Q: What does vdW-DF3-opt2 give for orthorhombic W<sub>3</sub>Al<sub>2</sub>O<sub>12</sub>?
A: The computed lowest direct bandgap is 4.53 eV.

Q: What does B3LYP give for rock-salt YS (space group Fm-3m)?
A: The elastic constant C<sub>33</sub> is 211 GPa, the elastic constant C<sub>44</sub> is 20.6 GPa and the elastic constant C<sub>66</sub> is 20.6 GPa.
Experimentally, it has a C44 of 30 GPa.